With LAK, we obtain for B2 LuAu [Pm-3m] (+3% biaxial strain in the (001) plane) a volume of 23.0 Å³/atom. Experiment gives unstrained LuAu (Pm-3m) a volume of 21.35 Å³/atom (diffraction).
Calculations on 2H-tin disulfide (uniaxially strained by +1% along [1-100]) with PBEsol+D3 yield a volume of 21.9 Å³/atom.
With PET-MAD-S 1.6+D3(BJ) (machine-learned potential), we obtain for monoclinic BiSb3S2Te4 [#8] a volume of 30.4 Å³/atom.
With DFT (PBEsol), we obtain for monoclinic GaAl7N8 (gallium aluminum nitride) [#8] a volume of 10.6 Å³/atom.
Calculations on SnSi3 [R3m] (-1.5% biaxial strain in the (0001) plane) with DFT (PBEsol) yield a volume of 22.8 Å³/atom.
Calculations on InSc2N3 [P-3m1] with PBE+rVV10L yield a volume of 11.9 Å³/atom.
With PBE+D3(BJ), we obtain for orthorhombic GeSi2O6 [#21] ((001)-plane biaxial strain: +2.25%) a volume of 14.9 Å³/atom.
Calculations on tetragonal LiLaMo2O8 (lithium lanthanum molybdenum oxide) [#82] (at 2 GPa) with DFT (PBEsol) yield a volume of 12.7 Å³/atom.
Calculations on monoclinic TiMoGe2Si2 [#5] with DFT (PBEsol) yield a volume of 14.4 Å³/atom.
Calculations on hexagonal Mn2OS [#187] (at 10 GPa) with DFT (PBE) yield a volume of 10.6 Å³/atom.
Calculations on orthorhombic BaSrZr2O6 (barium strontium zirconium oxide) [#44] (at 16 GPa) with PET-OMat-S (machine-learned potential) yield a volume of 13.4 Å³/atom.
With SevenNet-l3i5 (machine-learned potential), we obtain for orthorhombic HZO (HfZrO4) [#31] a volume of 13.0 Å³/atom.
With DFT (PBE), we obtain for orthorhombic Nb2CN [#44] ((001)-plane biaxial strain: +1%) a volume of 11.4 Å³/atom.
Calculations on YCu [Pm-3m] with DFT (PBEsol) yield a volume of 20.1 Å³/atom.
Calculations on zinc blende indium antimonide [#216] with WC yield a volume of 35.2 Å³/atom. When InSb (F-43m) is measured, the volume is 33.85 Å³/atom (diffraction).
With DFT (PBEsol), we obtain for Ge7C [P3m1] (+0.8% biaxial strain in the (0001) plane) a volume of 20.4 Å³/atom.